Calculated properties

TASK predicts that rock-salt silver monochloride (under biaxial strain of +0.5% in the (001) plane) has a directionally averaged hole effective mass (harmonic mean) of 0.659 m₀. CHGNet 0.3.0 (machine-learned potential) predicts that CsCl-type YZn has a volume of 23.1 Å^3/atom. Measurements on it find a volume of 22.90 Å³/atom (diffraction). DFT (PBEsol) predicts that defect chalcopyrite zinc gallium sulfide has a total-energy difference E − E_P-42m of -6.56 meV atom⁻¹. DFT (PBE) predicts that FeCoNi2 (F-43m) has an electronic density of states near the Fermi level (within about 0.2 eV) of 1.131 states/eV per atom, a Fermi-surface average of vF of 2.202 10⁵ m/s, a spin polarisation in the vicinity of the Fermi level of -70.63 % and a largest local magnetic moment (spin contribution) of 2.715 Bohr magnetons. MACE-MPA-0+D3(BJ) (machine-learned potential) gives CsLiNb₂O₆ (R3, rhombohedral) an E_f of -2.58 eV atom⁻¹. DFT (PBEsol) gives Li₂TaNbO₆ (R3, rhombohedral) (remark: doubtful) an average electron effective mass of 1.22 m₀. GFN1-xTB (tight binding) predicts that SnSi₃C₂Ge₂ (P3m1, trigonal) (under biaxial strain of +1% in the (0001) plane) has a theoretical energy band gap of 0.00 eV. DFT (PBEsol) gives GeTiO₄ (F-43m, cubic) (fixed GeSiO₄ cell) a mean nearest-neighbour distance of 1.646 Å and a mean distance between the titanium site and the 4 closest atoms of 1.690 Å. DFT (r2SCAN) predicts that zinc-blende cadmium(II) selenide has a GH of 15.38 GPa, a VRH Young's modulus of 42.00 GPa, an elastic tensor component C11 of 63.45 GPa, an elastic tensor component C12 of 46.23 GPa and an elastic tensor component C44 of 22.68 GPa. When CdSe (F-43m) is measured, the Young's modulus is 53 GPa (film, on GaSb (211)B substrate, nanoindentation). When CdSe (P63mc) is measured, the shear modulus is 15.3 GPa. DFT (PBEsol) gives GaAlN₂ (Pmc2₁, orthorhombic) (-3% [010] uniaxial strain) a lowest optical phonon frequency at Γ (imaginary shown as negative) of 143.8 1/cm, an average electronic part of the relative permittivity of 5.146 and a mean long-wavelength refractive index of 2.268. When Al0.5Ga0.5N (alloy, P63mc) is measured, the electronic permittivity is 4.4 (film, in the basal plane, infrared ellipsometry). DFT (PBEsol) gives Au₂CuSn₃ (P-3m1, trigonal) (+0.75% [0001] uniaxial strain) a volume of 21.1 Å^3/atom. WC gives Li2ZrWO6 (P4/m) (remark: doubtful) an average electron effective mass of 0.64 m₀. DFT (PBEsol) gives CoNi₂B₃ (C2/m, monoclinic) (under an applied pressure of 3 GPa) an electronic density of states near the Fermi level (within about 0.4 eV) of 0.366 states/eV per atom. B3LYP gives In2AlPAs2 (P3m1) a theoretical lowest direct bandgap of 1.276 eV. SCAN gives RuCoSi₄ (R-3m, rhombohedral) (remark: doubtful: it includes the strain energy of another functional's geometry) an E_f of -0.34 eV atom⁻¹. MACE-MPA-0 (machine-learned potential) predicts that antiperovskite NiFe₃N has an E_f of -0.09 eV atom⁻¹.